DFT results

Task: estimate the r2SCAN meta-GGA result for L12 TiAl3 (space group Pm-3m, No. 221).
Answer: G 79 GPa and elastic modulus (E) 192 GPa
Experimentally, TiAl3 (tI8, I4/mmm) has a shear modulus of 93 GPa (polycrystal, average of single-crystal constants). Experimentally, TiAl3 (I4/mmm) has a Young's modulus of 220 GPa (nanoindentation).

Task: estimate the r2SCAN meta-GGA result for orthorhombic Cu2SnTe2S (space group Imm2, No. 44).
Answer: G 24 GPa and elastic modulus (E) 62 GPa

Q: What does r2SCAN+U give for orthorhombic InMoO4 (space group Cmmm, No. 65)?
A: The G is 88 GPa and the elastic modulus (E) is 232 GPa.

Q: What does r2SCAN+rVV10 give for Bi2In2Se5 (space group R3m)?
A: The G is 17 GPa and the elastic modulus (E) is 44 GPa.

Task: estimate the r2SCAN+U result for Bi2NiO6 (space group P312).
Answer: G 58 GPa and elastic modulus (E) 152 GPa

Task: estimate the r2SCAN meta-GGA result for rhombohedral Sc3TaRu3 (space group R3m, No. 160).
Answer: G 50 GPa and elastic modulus (E) 136 GPa

Q: What does r2SCAN meta-GGA give for Ba2IrSiO6 (space group Fm-3m)?
A: The G is 102 GPa and the elastic modulus (E) is 261 GPa.

Q: What does r2SCAN meta-GGA give for Zr5S7 (space group P-1)?
A: The G is 57 GPa and the elastic modulus (E) is 140 GPa.

Q: What does r2SCAN+U+rVV10 give for triclinic LuWO4 (space group P-1, No. 2)?
A: The G is 66 GPa and the elastic modulus (E) is 174 GPa.

Task: estimate the r2SCAN meta-GGA result for cubic AcOF (space group F-43m, No. 216).
Answer: G 50 GPa and elastic modulus (E) 132 GPa

Task: estimate the r2SCAN+rVV10 result for cubic Ca6TiO8 (space group Fm-3m, No. 225).
Answer: G 80 GPa and elastic modulus (E) 195 GPa

Task: estimate the r2SCAN+rVV10 result for trigonal ZnB2C8N8 (space group P-3m1, No. 164).
Answer: G 8 GPa and elastic modulus (E) 22 GPa

Q: What does r2SCAN meta-GGA give for monoclinic Na2MnSiO4 (space group Pc, No. 7)?
A: The G is 29 GPa and the elastic modulus (E) is 78 GPa.

Task: estimate the r2SCAN meta-GGA result for L12 ScAl3 (space group Pm-3m).
Answer: G 80 GPa and elastic modulus (E) 186 GPa
In experiments on it, the shear modulus is 68 GPa and the Young's modulus is 166 GPa (295 K).

Q: What does r2SCAN meta-GGA give for cubic ZrRu3B (space group Pm-3m, No. 221)?
A: The G is 152 GPa and the elastic modulus (E) is 379 GPa.

Q: What does r2SCAN meta-GGA give for monoclinic Cu2HgGeTe2Se2 (space group C2, No. 5)?
A: The G is 23 GPa and the elastic modulus (E) is 62 GPa.